DFT results

Calculations on defect chalcopyrite zinc selenogallate [#82] with BLYP yield a V/N of 27 A^3/atom.

With PBE+D3, we obtain for chalcopyrite copper indium ditelluride a V/N of 30 A^3/atom. In the lab, it shows a volume of 29.33 Å³/atom (diffraction).

With MS2, we obtain for CrB-type niobium monoboride [#63] a V/N of 11 A^3/atom. Measurements on it find a volume of 11.39 Å³/atom (diffraction).

With RPBE, we obtain for rock-salt thulium monoarsenide a V/N of 24 A^3/atom. Measurements on TmAs (Fm-3m) find a volume of 23.28 Å³/atom (diffraction).

With HSE06, we obtain for β-sodium tetrahydridoborate [#137] a V/N of 9 A^3/atom.

With PBE, we obtain for delafossite PdCrO2 a V/N of 11 A^3/atom.

Calculations on P2 S8 Zn3 [#118] with BEEF-vdW yield a V/N of 22 A^3/atom. In experiments on it, the volume is 21.31 Å³/atom (diffraction).

With rev-vdW-DF2, we obtain for NaH [Fm-3m] a V/N of 14 A^3/atom. In experiments on it, the volume is 14.53 Å³/atom (diffraction).

With revPBE+D3, we obtain for RbAuCl4 [C2/c] a V/N of 29 A^3/atom. Experiment gives it a volume of 29.33 Å³/atom (diffraction).

Calculations on Ga1 S9 Sb1 Sm4 [#41] with HSE06 yield a V/N of 23 A^3/atom. In experiments on it, the volume is 22.52 Å³/atom (293 K, diffraction).

With r2SCAN, we obtain for Ba2 S4 Zr1 [#139] a V/N of 28 A^3/atom.

With vdW-DF2, we obtain for hercynite (ferrous aluminate) a V/N of 10 A^3/atom. In the lab, it shows a volume of 9.69 Å³/atom (diffraction).